{"compound": "HfPt2Si2", "space_group": "I4/mmm", "method": "PBEsol", "min. optical phonon freq. at Γ (imag. as negative) [cm⁻¹]": -73.06}
{"compound": "SrCdO2", "space_group": "Pnma", "method": "rMGGAC", "remark": "doubtful", "harmonic mean of the directional hole effective masses [m_e]": 1.508}
{"compound": "Rb2InBi", "space_group": "Cmcm", "method": "HSE06", "average volume per atom [Å3/atom]": 43}
{"compound": "PbSnSeS", "space_group": "Pmm2", "system": "+3% biaxial strain in the (100) plane", "method": "LDA", "calculated E_gap [eV]": 0.0}
{"compound": "SrInP", "space_group": "P3m1", "method": "HSE06", "calculated E_gap [eV]": 0.9}
{"compound": "Zn2SSe", "space_group": "P63mc", "method": "GW (G0W0@HSE06)", "calculated E_gap [eV]": 3.2}
{"compound": "FrLuS2", "space_group": "P63/mmc", "method": "HSE06", "calculated E_gap [eV]": 3.0}
{"compound": "TlNaTeBr4Cl2", "space_group": "C2", "system": "on the lattice of KNaTeBr4Cl2", "method": "HSE06", "calculated minimum vertical band gap [eV]": 3.165}
{"compound": "BaSrAsI", "space_group": "R3m", "method": "HSE06", "min. optical phonon freq. at Γ (imag. as negative) [cm⁻¹]": 51.25}
{"compound": "Pb3ZnSe4", "space_group": "Amm2", "method": "vdW-DF2", "average volume per atom [Å3/atom]": 32}
{"compound": "YZrPd2Sb2", "space_group": "P-3m1", "method": "r2SCAN", "formation enthalpy [eV per atom]": -0.9}
{"compound": "YbCu2Si2", "space_group": "I4/mmm", "method": "MACE-MPA-0 (machine-learned potential)", "remark": "without LO-TO splitting", "ω_max(Γ) [cm⁻¹]": 418}
{"compound": "WPt3Zn2", "space_group": "P4/mmm", "method": "r2SCAN", "formation enthalpy [eV per atom]": -0.5}
{"compound": "Pd3MgO6", "space_group": "Cmmm", "method": "PBEsol", "remark": "doubtful", "harmonic mean of the directional hole effective masses [m_e]": 1.370}
{"compound": "Ba2HfTaO6", "space_group": "Fm-3m", "method": "rMS-RPBEl", "average volume per atom [Å3/atom]": 14}
{"compound": "MgZrIrGa", "space_group": "F-43m", "method": "HSE06", "remark": "without LO-TO splitting", "ω_max(Γ) [cm⁻¹]": 317}
{"compound": "Ru2Si", "space_group": "P-62m", "system": "on the lattice of Co2Si", "method": "PBEsol", "density of electronic states g(E) within roughly 0.2 eV on either side of the Fermi level [states/eV per atom]": 0.560}
{"compound": "GeBi2Te4", "space_group": "R-3m", "system": "ε_[0001] = -0.5%, uniaxial", "method": "GFN1-xTB (tight binding)", "average volume per atom [Å3/atom]": 28, "measured": "unstrained GeBi2Te4 (R-3m): volume 29.61 Å³/atom (diffraction)"}
{"compound": "ScInCO", "space_group": "P63mc", "method": "PBEsol", "remark": "doubtful", "total (electronic + ionic) dielectric constant": 28}
{"compound": "wurtzite CdS", "space_group": "P63mc", "system": "-0.5% uniaxial strain along [1-100]", "method": "PET-OMat-S (machine-learned potential)", "average lattice thermal conductivity at 300 K [W/(m·K)]": 14.83, "in-plane (⊥ c) lattice thermal conductivity at 300 K [W/(m·K)]": 14.25, "c-axis component of the lattice thermal conductivity tensor at 300 K [W/(m·K)]": 16.00, "κ_l,avg (300 K, no isotope scattering) [W/(m·K)]": 15.54, "measured": "unstrained CdS (P63mc): thermal conductivity 16 W/(m K) (300 K); unstrained CdS (greenockite, P63mc): thermal conductivity 14 W/(m K) (in the basal plane); unstrained CdS (wurtzite, P63mc): thermal conductivity 0.2 W/(cm K) (along c)"}
{"compound": "Ga3AlBi3As", "space_group": "Pm", "method": "PBEsol", "min. optical phonon freq. at Γ (imag. as negative) [cm⁻¹]": 24.73}
{"compound": "Cd2Ag3", "space_group": "Immm", "system": "ε_[001] = -3%, uniaxial", "method": "PBEsol", "min. optical phonon freq. at Γ (imag. as negative) [cm⁻¹]": 48.00}
{"compound": "CsCdP", "space_group": "P63/mmc", "method": "r2SCAN", "calculated minimum vertical band gap [eV]": 0.681}
{"compound": "NaGaGeSe4", "space_group": "I-4", "method": "PET-OMAD-S (machine-learned potential)", "Voigt–Reuss–Hill shear modulus [GPa]": 6.62, "Hill-averaged Young's modulus [GPa]": 17.87, "single-crystal elastic constant C11 [GPa]": 37.29, "single-crystal elastic constant C12 [GPa]": 11.90, "single-crystal elastic constant C13 [GPa]": 15.72, "single-crystal elastic constant C33 [GPa]": 21.31}
{"compound": "InAl3Sb2As2", "space_group": "Amm2", "method": "HISS", "calculated E_gap [eV]": 1.2}
{"compound": "InAl2NAs2", "space_group": "I-4m2", "method": "MS2", "average volume per atom [Å3/atom]": 19}
{"compound": "SnPbSi", "space_group": "Imm2", "system": "on the lattice of SnGeSi", "method": "HSE06", "calculated E_gap [eV]": 0.0}
{"compound": "TiAu2Sn", "space_group": "P4/mmm", "method": "r2SCAN", "density of electronic states g(E) within roughly 0.2 eV on either side of the Fermi level [states/eV per atom]": 0.658, "average band velocity magnitude at E_F [10⁵ m/s]": 4.104, "direction-averaged ω_p [eV]": 4.382, "ab-plane unscreened plasma frequency [eV]": 4.125, "Drude ħω_p (c-axis component) [eV]": 4.854, "ρ_0λ averaged over transport directions [10⁻¹⁶ Ω m²]": 12.03}
{"compound": "Cd2Si2AsP3", "space_group": "C2", "method": "PBEsol", "remark": "doubtful", "average electronic part of the relative permittivity": 11.64, "static refractive index n(0) averaged over directions": 3.412}
{"compound": "ordered BaTe0.25Se0.75", "space_group": "R-3m", "method": "r²SCAN+D4", "formation enthalpy [eV per atom]": -2.3}
{"compound": "Mg2NiAg", "space_group": "Fm-3m", "method": "PBEsol", "single-crystal elastic constant C44 [GPa]": 59.81, "ν_VRH": 0.331, "longitudinal wave velocity of the polycrystalline aggregate [km s⁻¹]": 4.708, "v_t (polycrystal) [km s⁻¹]": 2.364, "Θ_D (elastic) [K]": 315.4}
{"compound": "PdAl2", "space_group": "Fm-3m", "system": "biaxially strained by +2.4% in the (001) plane", "method": "HSE06", "min. optical phonon freq. at Γ (imag. as negative) [cm⁻¹]": 224.2}